Calculated properties

When a (0 1 0) slab of monoclinic NiPtGe2 (P21/m) (7.3-Å-thick slab) is calculated with r2SCAN+rVV10, the theoretical band gap is 0.00 eV.

We ran HSE06 on Ga4AsP3 (P-43m) and found that its theoretical band gap is 1.96 eV. As measured, GaP0.75As0.25 (alloy, F-43m) has a band gap of 2.12 eV (300 K, indirect, single-crystal epitaxial film, optical measurement).

We ran PBE on orthorhombic zinc metatitanate (Pna21) and found that its theoretical band gap is 2.84 eV. Experiment gives ZnTiO3 (R-3) a band gap of 3.06 eV.

We ran PBE on rhombohedral AlInCdO4 (R3m) and found that its theoretical band gap is 0.97 eV.

We ran GW (G0W0@PBE) on geikielite (magnesium titanium trioxide) (R-3) and found that its theoretical band gap is 5.68 eV. Experimentally, it has a band gap of 3.7 eV (geikielite).

When 6H-zinc monosulfide (P63mc) is calculated with HSE06@PBE, the theoretical band gap is 3.35 eV. Measurements on it find a band gap of 3.84 eV (6H).

We ran optB86b-vdW on a nanosheet of 3R-molybdenum(IV) selenide (3 layers thick) and found that its theoretical band gap is 0.90 eV. As measured, MoSe2 (R3m) has an optical gap of 1.54 eV (nanostructure, 1 layer, photoluminescence).

We ran r²SCAN on hexagonal moly disilicide and found that its theoretical band gap is 0.16 eV.

When a (1 1 0) slab of cubic indium mononitride (F-43m) (8.9-Å-thick slab) is calculated with HSE06, the theoretical band gap is 1.10 eV. Experimentally, bulk InN (zincblende, F-43m) has a band gap of 0.61 eV (direct).

When the (010) surface of CdZnF4 (Cmmm) (14.0 Å film) is calculated with PBE0@PBE, the theoretical band gap is 5.98 eV.

We ran LDA on triclinic HZn2PO5 (P-1) and found that its theoretical band gap is 3.48 eV.

We ran RPBE on trigonal In4GaYN6 (P-3m1) and found that its theoretical band gap is 0.66 eV.

We ran PBE on the (100) surface of In3Al2As2Sb3 (Imm2) (4.4 Å film) and found that its theoretical band gap is 1.03 eV.

When a sheet of 1T-PtSe2 (P-3m1) (2 layers) is calculated with LDA, the theoretical band gap is 0.16 eV. As measured, PtSe2 (1T monolayer, P-3m1) has a band gap of 1.9 eV (monolayer, film, 8.5 K, scanning tunneling spectroscopy).

When a (11-20) slab of trigonal In2AsP (P3m1) (6.3-Å-thick slab) is calculated with r2SCAN+rVV10, the theoretical band gap is 1.40 eV.

When a (1 0 0) slab of orthorhombic HInO2 (Pmn21) (10.0-Å-thick slab) is calculated with PW91, the theoretical band gap is 1.62 eV. In the lab, HInO2 (Pmn21) shows an optical gap of 3.7 eV (at an unstated temperature, by diffuse reflectance, on a powder).

We ran MS2 on bulk Janus 3R-MoSSe and found that its theoretical band gap is 0.78 eV. In the lab, MoSSe (P3m1) shows a band gap of 1.96 eV (film, 1 layer, 13 K, scanning tunnelling spectroscopy).

We ran PBE on a (0 1 0) slab of orthorhombic MoW3 (Immm) (8.9-Å-thick slab) and found that its theoretical band gap is 0.00 eV.

When a (0 0 1) slab of monoclinic GeSi2N4 (P21/m) (13.6-Å-thick slab) is calculated with PBE, the theoretical band gap is 1.46 eV.

When a nanosheet of monoclinic Bi4S3Te3 (C2/m) (2 layers thick) is calculated with HSE06, the theoretical band gap is 0.47 eV. In the lab, bulk Bi2Te1.5S1.5 (alloy, R-3m) shows a band gap of 0.2 eV (ARPES at 10-80 K).

We ran r²SCAN on the (110) surface of VNbO4 (I41md) (4.7 Å film) and found that its theoretical band gap is 0.86 eV.

We ran PBEsol on a (10-11) slab of mitrofanovite Pt3Te4 (10.3-Å-thick slab) and found that its theoretical band gap is 0.00 eV. When bulk Pt3Te4 (trigonal layered mitrofanovite, R-3m) is measured, the band gap is 0 eV (metallic, no gap).

We ran HSE06 on trigonal Cs3Sb2Br9 (P-3m1) and found that its theoretical band gap is 2.59 eV. As measured, it has an optical gap of 2.31 eV (layered vacancy-ordered perovskite, powder, UV-vis reflectance).

We ran HSE06@PBE on monoclinic TaBiBa2O6 and found that its theoretical band gap is 3.69 eV. Experimentally, TaBiBa2O6 (R-3) has a band gap of 3.2 eV (film, 40 nm, optical absorption).